Simulation summary

crystal & symmetry & case & method & remark & result & observed \\
\hline
InO$_{6}$Sc$_{3}$ & R3 & - & MACE-MPA-0 (machine-learned potential) & - & lowest optical phonon at the zone centre (negative if imaginary) 158.5 cm⁻¹ & - \\
NbWS4 & P-6m2 & +3% biaxial strain in the (0001) plane & DFT (LDA) & - & density of states within about 0.2 eV of the Fermi level 0.445 states/eV per atom & - \\
diiron carbide (Fe$_{2}$C) & Pnnm & magnetic moments reversed on every other (001) plane & DFT-PBEsol & - & calculated band gap 0.00 eV & - \\
Ge7C & P-43m & - & DFT-r2SCAN & - & formation energy 0.31 eV per atom & - \\
Al$_{2}$CuTi$_{3}$ & P2/m & +2% (001) biaxial strain, out-of-plane dimension fixed & MACE-MPA-0 (machine-learned potential) & - & energy relative to the unstrained cell 10.92 meV/atom; mean in-plane stress, positive in tension 5.339 GPa & - \\
copper indium oxide (CuInO$_{2}$) & P4mm & - & PBEsol+D3 & - & density of states within about 0.2 eV of the Fermi level 0.360 states/eV per atom; mean Fermi velocity 4.975 10⁵ m/s & - \\
FeHI & P63/mmc & - & SevenNet-0 (machine-learned potential) & not the ground state; doubtful: it relaxed to a cell whose proportions differ from the given one's by over 8% & bulk modulus 36 GPa & - \\
Ge$_{2}$O$_{6}$Sn & C222 & - & DFT-PBEsol & - & formation energy -1.48 eV per atom & - \\
SSeTi & - & 2D sheet, same cell size and shape as HfSSe & DFT (LDA) & without LO-TO splitting & highest zone-center phonon frequency 311 cm⁻¹ & - \\
ordered AlSe$_{0.75}$S$_{0.25}$ & P3m1 & - & DFT (LDA) & - & hole mass (harmonic mean over directions) 0.465 m_e & - \\
ordered HgS$_{0.5}$Te$_{0.5}$ & P$\bar{4}$m2 & -1% (001) biaxial strain & DFT-r2SCAN & - & volume 30.4 Å³ per atom & - \\
ordered WS$_{1.5}$Te$_{0.5}$ & Imm2 & ε_[100] = +1%, uniaxial & PBE+D3(BJ) & - & mean electron effective mass 0.43 electron masses & - \\
gallium phosphide (GaP) & - & - & DFT (LDA) & without LO-TO splitting & highest zone-center phonon frequency 364 cm⁻¹ & highest zone-centre phonon = 365 cm⁻¹ (zincblende, quoted experimental phonon frequency) \\
GaAl4N5 & R3m & - & optB86b-vdW & - & calculated band gap 2.97 eV & - \\
O$_{5}$TaV & Pmn2$_{1}$ & +0.8% (010) biaxial strain & DFT-PBE & - & calculated band gap 1.66 eV & - \\
CeYCo6B4 & #191 & +3% biaxial strain in the (0001) plane, other dimensions held & DFT-r2SCAN & - & density of states within about 0.4 eV of the Fermi level 0.619 states/eV per atom; mean in-plane stress, positive in tension 13.35 GPa & - \\
Ge3C & P3m1 & at 4 GPa & GFN1-xTB (tight binding) & - & density of states within about 0.2 eV of the Fermi level 0.083 states/eV per atom & - \\
vanadium carbide (VC) & Fm$\bar{3}$m & same cell size and shape as TaC & SCAN & - & density of states within about 0.2 eV of the Fermi level 0.744 states/eV per atom; mean Fermi velocity 3.732 10⁵ m/s; spin polarisation near the Fermi level 30.86 %; largest spin moment on one atom 0.510 μB & - \\
ordered Ga$_{0.8}$In$_{0.2}$N & R$\bar{3}$m & - & DFT-PBEsol & - & volume 10.0 Å³ per atom & - \\
IrNi$_{2}$PtSi$_{4}$ & Pm & - & LAK & - & density of states within about 0.2 eV of the Fermi level 0.255 states/eV per atom & - \\
inverse perovskite InNSc$_{3}$ & - & - & DFT-PBE & - & lowest optical phonon at the zone centre (negative if imaginary) 148.6 cm⁻¹ & - \\
Ga3AlN4 & Cm & - & revPBE & - & formation energy -0.51 eV per atom & - \\
Sr3GeSe & P3m1 & - & GW (G0W0@PBE) & - & calculated band gap 0.61 eV & - \\
indium monotelluride (InTe) & P6$_{3}$/mmc & - & rev-vdW-DF2 & - & formation energy -0.40 eV per atom & InTe (I4/mcm): formation enthalpy = -71.2 kJ/mol (298.15 K, direct synthesis in a calorimetric bomb) \\
HfSi$_{2}$Ta & Pmmm & - & AM05 & - & calculated band gap 0.00 eV & - \\
CP$_{2}$V$_{4}$ & P$\bar{6}$2m & - & BLYP & - & density of states within about 0.4 eV of the Fermi level 0.677 states/eV per atom & - \\
CdZn3O4 & I-42m & - & DFT-PBEsol & - & formation energy -1.35 eV per atom & - \\
GeO$_{7}$SiY$_{2}$ & Cm & - & HSEsol & - & calculated smallest direct gap 6.196 eV & - \\
LaNaO$_{6}$Pb$_{2}$ & I$\bar{4}$2m & same cell size and shape as NaLaSn$_{2}$O$_{6}$ & rev-vdW-DF2 & - & hole mass (harmonic mean over directions) 0.646 m_e & - \\
zinc-blende InP & F-43m & -2% uniaxial strain along [110] & DFT-PBE & - & lowest optical phonon at the zone centre (negative if imaginary) 283.7 cm⁻¹ & - \\
ordered In$_{0.75}$Al$_{0.25}$As & R3m & - & DFT-PBEsol & - & volume 26.8 Å³ per atom & - \\
Pr2CuS4 & #139 & at 2 GPa & DFT-PBEsol & - & change in volume -2.160 % & - \\